First-principles data

Q: What does DFT-PBEsol give for Nb2Ta (No. 227)?
A: The DOS within ~0.2 eV of EF is 0.725 states/eV per atom, the G_VRH is 62.60 GPa, the VRH Young's modulus is 169.5 GPa, the elastic tensor component C11 is 284.9 GPa, the elastic tensor component C12 is 148.3 GPa and the elastic tensor component C44 is 59.04 GPa.

Q: What does DFT (LDA) give for zinc silicon nitride (No. 156)?
A: The formation energy from the elements is -0.8 eV/atom.

Task: estimate the DFT (LDA) result for wurtzite boron phosphide.
Answer: theoretical smallest valence-to-conduction band gap at the same k-point 2.808 eV
As measured, BP (F-43m) has a smallest direct gap of 4.25 eV (film, photo- and electroreflectance).

Task: estimate the DFT-PBEsol result for PtCu3 (Pm-3m) (at 12 GPa) (remark: doubtful).
Answer: DOS within ~0.2 eV of EF 0.474 states/eV per atom and mean Fermi speed 5.106 10⁵ m/s

Task: estimate the DFT (LDA) result for L12 Pd3Ti (No. 221) (+1.6% uniaxial strain along [001]) (remark: doubtful).
Answer: DOS within ~0.2 eV of EF 0.315 states/eV per atom

Task: estimate the DFT-r2SCAN result for Ga3Ni2 (No. 164) (-1% biaxial strain in the (0001) plane).
Answer: V/N 13 A^3/atom
In the lab, unstrained Ga3Ni2 (P-3m1) shows a volume of 13.89 Å³/atom (diffraction).

Q: What does DFT-r2SCAN give for SiTiN2 (No. 166)?
A: The DOS within ~0.2 eV of EF is 0.155 states/eV per atom and the mean Fermi speed is 4.006 10⁵ m/s.

Task: estimate the DFT-PBEsol result for AlTi2C MAX phase (-1% biaxial strain in the (0001) plane).
Answer: relative change in the (0001) interplanar spacing 0.459 %

Task: estimate the DFT-PBEsol result for Ga2PSb (No. 115) (on the lattice of Ga2PAs) (remark: doubtful: the gap is so narrow that the bands may be inverted).
Answer: me* 0.12 m_0

Task: estimate the DFT-PBEsol result for WZrSi2 (No. 187).
Answer: lowest zone-center optical phonon frequency (negative if imaginary) 149.2 cm-1

Task: estimate the DFT-PBE result for epsilon-TiH2 (I4/mmm).
Answer: bulk modulus 140 GPa
In experiments on it, the bulk modulus is 142 GPa (powder, synchrotron X-ray diffraction to 90 GPa).

Task: estimate the PET-OMat-S (machine-learned potential) result for Sn2CuAg (No. 164) (remark: without LO-TO splitting).
Answer: ω_max(Γ) 182 cm-1

Q: What does DFT-PBE give for MoTiN2 (No. 187)?
A: The V/N is 10 A^3/atom.

Q: What does DFT (LDA) give for MgAgAs-type PtLuSb?
A: The V/N is 22 A^3/atom.

Task: estimate the GW (G₀W₀@PBE) result for zinc selenide (+1% biaxial strain in the (110) plane).
Answer: theoretical band-gap energy 2.3 eV
Experimentally, unstrained ZnSe (zincblende, F-43m) has a band gap of 2.7 eV (298 K).

Q: What does DFT (LDA) give for AlIn2Sb2As (No. 119)?
A: The V/N is 30 A^3/atom.

Q: What does DFT-PBEsol give for Ti3ZrN2 (No. 38)?
A: The DOS within ~0.2 eV of EF is 0.496 states/eV per atom, the G_VRH is 118.5 GPa, the VRH Young's modulus is 298.8 GPa, the Drude ħω_p (rms average over x, y and z) is 3.656 eV, the ρ0λ averaged over transport directions is 13.80 10⁻¹⁶ Ω m² and the Poisson's ratio (Voigt–Reuss–Hill average) is 0.261.

Q: What does DFT-r2SCAN give for MoRu2Al (Fm-3m)?
A: The lowest zone-center optical phonon frequency (negative if imaginary) is 158.5 cm-1.

Task: estimate the DFT-PBEsol result for hexagonal Li3P (P63/mmc) (-2% biaxial strain in the (0001) plane) (remark: doubtful).
Answer: V/N 14 A^3/atom
When unstrained Li3P (P63/mmc) is measured, the volume is 14.63 Å³/atom (167 K, diffraction).

Q: What does DFT (LDA) give for rutile iridium oxide (+1.6% biaxial strain in the (001) plane)?
A: The DOS within ~0.2 eV of EF is 0.491 states/eV per atom, the elastic strain energy is 8.286 meV per atom and the mean in-plane stress (negative in compression) is 7.735 GPa.

Task: estimate the SCAN result for lanthanum yttrium oxide (No. 156).
Answer: V/N 15 A^3/atom

Q: What does MACE-MPA-0 (machine-learned potential) give for TiRhAl2 (P4/mmm) (remark: without LO-TO splitting)?
A: The ω_max(Γ) is 336 cm-1.

Q: What does DFT-PBEsol give for lanthanum hexaboride (No. 221) (at 10 GPa)?
A: The V/N is 10 A^3/atom.
When LaB6 (Pm-3m) at ambient pressure is measured, the volume is 10.26 Å³/atom (diffraction).

Task: estimate the PET-OMAD-S (machine-learned potential) result for fergusonite LaNbO4 (C2/c).
Answer: bulk modulus 117 GPa
Measurements on it find a bulk modulus of 111 GPa (high-pressure study to 3.3 GPa).

Task: estimate the DFT (LDA) result for rock-salt cadmium sulfide (remark: doubtful: it includes the strain energy of another functional's geometry).
Answer: formation energy from the elements -0.6 eV/atom
Experimentally, CdS (α, wurtzite, P63mc) has a formation enthalpy of -34.5 kcal/mol (298 K).

Task: estimate the PET-MAD-S 1.6+D3(BJ) (machine-learned potential) result for B3 zinc oxide (+1% uniaxial strain along [001]).
Answer: V/N 12 A^3/atom
Experimentally, unstrained ZnO (P63mc) has a volume of 11.90 Å³/atom (298 K, diffraction).

Q: What does DFT-PBE give for rock-salt rubidium chloride (No. 225)?
A: The bulk modulus is 14 GPa.
As measured, it has a bulk modulus of 15.6 GPa (NaCl structure, 298 K, adiabatic).

Q: What does SevenNet-l3i5 (machine-learned potential) give for Ti2WTa (No. 216) (on the lattice of TaWMo2)?
A: The lowest zone-center optical phonon frequency (negative if imaginary) is 90.26 cm-1.

Q: What does DFT-r2SCAN give for Hf2CN (No. 164)?
A: The DOS within ~0.2 eV of EF is 0.269 states/eV per atom, the mean Fermi speed is 5.838 10⁵ m/s, the Drude ħω_p (rms average over x, y and z) is 4.596 eV, the basal-plane Drude plasma energy ħω_p is 3.846 eV, the Drude ħω_p (c-axis component) is 5.811 eV and the ρ0λ averaged over transport directions is 14.28 10⁻¹⁶ Ω m².

Task: estimate the DFT-PBEsol result for rock-salt sodium fluoride (No. 225) (-1% uniaxial strain along [111]).
Answer: elastic strain energy 0.282 meV per atom and longitudinal stress in uniaxial tension (+) or compression (−) -0.667 GPa

Task: estimate the DFT-r2SCAN result for TiSi3C4 (P-4m2).
Answer: theoretical smallest valence-to-conduction band gap at the same k-point 1.674 eV

Q: What does DFT-r2SCAN give for W4Al2CN (P-3m1)?
A: The DOS within ~0.2 eV of EF is 0.694 states/eV per atom.